| formula | space group | case | functional | mean atomic volume [Å³/atom] | experiment |
|---|---|---|---|---|---|
| MoWO6 | P4mm | - | PBE | 14 | - |
| B2 In1 N5 Sc2 | R-3m | - | LAK | 10 | - |
| Li2MnC2O6 | P21/c | - | PBE+U | 14 | - |
| Cd6 S3 Se2 Te1 | Cm | +0.5% biaxial strain in the (001) plane | Stillinger-Weber (force field) | 27 | - |
| As2 W1 | C2/m | -1.6% biaxial strain in the (010) plane | PBE | 17 | - |
| NaCl-type LaAs | - | - | revPBE | 31 | volume = 29.09 Å³/atom (diffraction) |
| Cd2 Hg3 S3 Te3 Zn1 | Cm | - | Stillinger-Weber (force field) | 28 | - |
| Al2 As1 Ga2 P3 | Cm | - | PET-OMAD-S (machine-learned potential) | 21 | - |